Computed values

willemite-II Si₃N₄, under biaxial strain of +1% in the (001) plane by vdW-DF-C09 => calculated smallest direct gap 3.987 eV; vs experiment: unstrained Si3N4 (cubic spinel, Fd-3m): band gap = 4.8 eV (powder, soft X-ray absorption and emission spectroscopy)
trigonal Bi₂Se (space group P-3m1, #164), under biaxial strain of +1% in the (10-10) plane by DFT (PBE) => atomic volume 32.1 Å³ per atom
trigonal In₃GaTe₂Se₂ (space group P3m1, #156), under uniaxial strain of -2% in the [1-100] direction by r²SCAN+D3(BJ) => calculated band gap 0.79 eV
TiNbSi4 (space group Amm2) by SevenNet-0 (machine-learned potential) => formation energy from the elements -0.56 eV per atom
cubic LiTl₂InF₆ (space group Fm-3m, #225), under uniaxial strain of -1% in the [001] direction by PBE0@PBE => calculated band gap 5.98 eV
Ga2Al2P3As (space group Amm2), +2.4% uniaxial strain along [010] by CHGNet 0.3.0 (machine-learned potential) => atomic volume 21.5 Å³ per atom
SrPbTi2O6 (space group Fm-3m), on the lattice of BaSrTi2O6 by MACE-MPA-0 (machine-learned potential) => polycrystalline longitudinal elastic wave velocity v_l 6.605 km s⁻¹, aggregate shear-wave velocity V_S 3.753 km s⁻¹, Debye temperature derived from elastic moduli 532.4 K
LaTaO4 (space group I-4m2), on the lattice of YTaO4 by DFT (PBEsol) => mean nearest-neighbor separation 1.983 Å, mean bond length between the La site and its 4 nearest neighbours 2.162 Å
BC2N (space group P2221), -1.6% biaxial strain in the (010) plane by GW (G0W0@PBEsol) => calculated band gap 3.54 eV; vs experiment: unstrained BC2N (phase not stated): band gap = 2.1 eV (indirect, high-resolution EELS)
monoclinic InGa₅As₆ (space group Cm, #8) by HSE06@PBE => calculated smallest direct gap 0.947 eV
rhombohedral SrSnCSe (space group R3m, #160), under an applied pressure of 2 GPa by DFT (r2SCAN) => mean magnitude of the group velocity on the Fermi surface 2.164 10⁵ m/s
trigonal Ba₂ZrTiS₆ (space group P-3m1, #164), -3.6% biaxial strain parallel to (11-20), zero out-of-plane strain by PET-OMat-S (machine-learned potential) => E_strained − E_unstrained 19.65 meV per atom, average in-plane stress (σ_xx + σ_yy)/2 (tensile > 0) -3.913 GPa
orthorhombic W₂MoSi₆ (space group C222, #21) by r²SCAN+rVV10 => atomic volume 13.3 Å³ per atom
orthorhombic RbK₂Co₂O₄ (space group F222, #22) by PBE+U => largest local magnetic moment (spin contribution) 2.840 μ_B
tetragonal ordered Ni₃Ge₀.₅Si₀.₅ (space group P4/mmm, #123), under biaxial strain of +1% in the (001) plane by DFT (PBEsol) (remark: doubtful: the average over energy may be far from the value at the Fermi level itself, and can even change the other way) => electronic DOS in a window of about ±0.2 eV centered on the Fermi energy 0.464 states/eV per atom
tetragonal GaBP₂ (space group P-4m2, #115) by PBE+D3(BJ) => atomic volume 15.4 Å³ per atom
trigonal TaCr₄CN₄ (space group P3m1, #156) by DFT (PBEsol) (remark: doubtful: it includes the strain energy of another functional's geometry) => formation energy from the elements -0.67 eV per atom
Na3AuH4O4 (space group Cm) by PBE+D3(BJ) (remark: doubtful: it includes the strain energy of another functional's geometry) => formation energy from the elements -1.04 eV per atom
monoclinic GeSiN₂O (space group Cc, #9), +3% biaxial strain parallel to (001), zero out-of-plane strain by DFT (PBE) => mean nearest-neighbor separation 1.724 Å, minimum distance from O to its nearest neighbors 1.651 Å, longest O bond length in the first coordination shell 1.804 Å
monoclinic Zn₂AsBr (space group P2, #3), under biaxial strain of -1.6% in the (001) plane by PBE+D3(BJ) => unit-cell edge length a 6.932 Å, b-axis lattice constant 4.043 Å, length of lattice vector c 9.486 Å, mass per unit volume 5.351 g/cc, mean nearest-neighbor separation 2.413 Å, minimum distance from As to its nearest neighbors 2.367 Å
Mn3FeNi4 (space group P4/mmm), -2% biaxial strain in the (001) plane by PET-OMat-S (machine-learned potential) => E_strained − E_unstrained 2.223 meV per atom, average in-plane stress (σ_xx + σ_yy)/2 (tensile > 0) -1.421 GPa
monoclinic In₃PAsBi (space group Pm, #6), under biaxial strain of -1.6% in the (001) plane by DFT (PBE) => unit-cell edge length a 7.652 Å, b-axis lattice constant 4.383 Å, length of lattice vector c 11.11 Å, mass per unit volume 5.879 g/cc, mean nearest-neighbor separation 2.664 Å, minimum distance from Bi to its nearest neighbors 2.844 Å
orthorhombic Sc₃TaO₇ (space group C222₁, #20) by DFT-LDA (remark: doubtful: it includes the strain energy of another functional's geometry) => formation energy from the elements -3.65 eV per atom
orthorhombic ordered Zr₀.₅Ti₀.₅O₂ (space group Cmmm, #65), under biaxial strain of +0.5% in the (001) plane by DFT (PBEsol) => calculated smallest direct gap 2.264 eV; vs experiment: unstrained Zr0.5Ti0.5O2 (alloy, Pbcn): band gap = 3.65 eV (diffuse reflectance at room temperature)
orthorhombic InCuO (space group Cmme, #67) by DFT (r2SCAN) (remark: doubtful: it relaxed to a cell whose proportions differ from the given one's by over 8%) => atomic volume 17.8 Å³ per atom
hexagonal Cr₃Co₃Ir₂ (space group P-6m2, #187), under biaxial strain of +0.8% in the (0001) plane by DFT (PBE) => calculated band gap 0.00 eV
Ti₃C₂Ge MAX phase, under uniaxial strain of -1% in the [1-100] direction by PET-OMAD-S (machine-learned potential) => E_strained − E_unstrained 1.032 meV per atom, uniaxial normal stress (compression negative) -2.797 GPa
2H-SiC (space group P63mc) by PET-MAD-S 1.6 (machine-learned potential) => atomic volume 10.4 Å³ per atom; vs experiment: volume = 10.34 Å³/atom (diffraction)
1T-SnSe2 (space group P-3m1), +3% shear strain between [1-100] and [11-20] by PBE+D3(BJ) => calculated band gap 0.21 eV; vs experiment: unstrained SnSe2 (P-3m1): band gap = 1.02 eV
GaAl2BN4 (space group Pmm2) by rev-vdW-DF2 => direction-averaged hole mass m_h (harmonic mean) 2.165 m₀
CuAu-I ordered In₀.₅Ga₀.₅As, +1.6% biaxial strain parallel to (001), zero out-of-plane strain by DFT (PBEsol) => lowest optical-branch frequency at the BZ center (negative for an imaginary mode) 61.68 cm-1
cubic LaNbO₃ (space group Pm-3m, #221) by SevenNet-l3i5 (machine-learned potential) => lowest optical-branch frequency at the BZ center (negative for an imaginary mode) -61.67 cm-1